formula	space group	case	functional	remark	result	experiment
Au2Cu8Ge	C2/m	(110) surface, 9.6 Å film	r²SCAN+SOC	-	mean density of states in a window of roughly ±0.2 eV centred on E_F 0.364 states/eV per atom	-
Hf3ZrN3 (hafnium zirconium nitride)	R3m	(11-20) face, 6.4 Å film	r²SCAN	-	mean density of states in a window of roughly ±0.2 eV centred on E_F 0.560 states/eV per atom	-
Sc2C	P-3m1	-	HSE	-	mean density of states in a window of roughly ±0.2 eV centred on E_F 0.550 states/eV per atom; average electron speed at the Fermi level 2.725 10⁵ m/s	-
LaPtBN(100) surface	P4/nmm	9.5 Å film	r²SCAN+SOC	doubtful	mean density of states in a window of roughly ±0.2 eV centred on E_F 0.392 states/eV per atom	-
Y-Pd-Au compound YPd2Au8	C2/m	(100) face, 7.2 Å film	WC	doubtful	mean density of states in a window of roughly ±0.2 eV centred on E_F 0.410 states/eV per atom	-
Cr-Al compound Cr2Al3	P4132	(001) face, 12.9 Å film	GGA-PBEsol	doubtful	mean density of states in a window of roughly ±0.2 eV centred on E_F 0.765 states/eV per atom; electron spin polarization in an energy window around E_F 4.52 %; largest single-site spin moment (m_max) 1.889 μB	-
W-Rh compound WRh3	Pmmn	-	r²SCAN	-	mean density of states in a window of roughly ±0.2 eV centred on E_F 0.799 states/eV per atom	-
InBi	P-6m2	(11-20) surface, 5.1 Å film	GGA-PBEsol	doubtful	mean density of states in a window of roughly ±0.2 eV centred on E_F 0.597 states/eV per atom	-
HoIn3	Pm-3m	-	BEEF-vdW	-	mean density of states in a window of roughly ±0.2 eV centred on E_F 2.189 states/eV per atom; average electron speed at the Fermi level 2.032 10⁵ m/s; electron spin polarization in an energy window around E_F -75.20 %; largest single-site spin moment (m_max) 3.490 μB	ordered moment 9 μB (for Ho, ground-state magnetic structure)
SmPtSi	I41md	-	r²SCAN	-	mean density of states in a window of roughly ±0.2 eV centred on E_F 1.337 states/eV per atom; electron spin polarization in an energy window around E_F 61.70 %; largest single-site spin moment (m_max) 5.216 μB	-
Cs2IrClBr5	I4mm	(100) surface, 14.7 Å film	LDA	-	mean density of states in a window of roughly ±0.2 eV centred on E_F 0.933 states/eV per atom; electron spin polarization in an energy window around E_F -56.77 %; largest single-site spin moment (m_max) 0.569 μB	-
Ti3Te (titanium telluride)	-	(111) thin film, about 7 Å thick, with Sn for the outermost Ti	WC	-	mean density of states in a window of roughly ±0.2 eV centred on E_F 0.828 states/eV per atom	-
BaAu2GaAl	P4/nmm	(100) surface, 9.2 Å film	OFR2	-	mean density of states in a window of roughly ±0.2 eV centred on E_F 0.676 states/eV per atom	-
MoGeSi(100) surface	P4/nmm	13.6 Å film	optB88-vdW	-	mean density of states in a window of roughly ±0.2 eV centred on E_F 0.288 states/eV per atom	-
Y-Ni-Zn compound Y2NiZn	Fm-3m	(110) face, 4.8 Å film	HSE	-	mean density of states in a window of roughly ±0.2 eV centred on E_F 0.684 states/eV per atom	-
La-Pd compound La3Pd	Pnma	(100) face, 10.8 Å film	HSE	-	mean density of states in a window of roughly ±0.2 eV centred on E_F 1.006 states/eV per atom	-